C10H18Al2N2O12 (C2): theory against experiment

### Volume
| source | value | notes |
|---|---|---|
| r²SCAN+rVV10 | 8.19 Å³/atom | calculated |
| lab | 8.45 Å³/atom | 210 K, diffraction |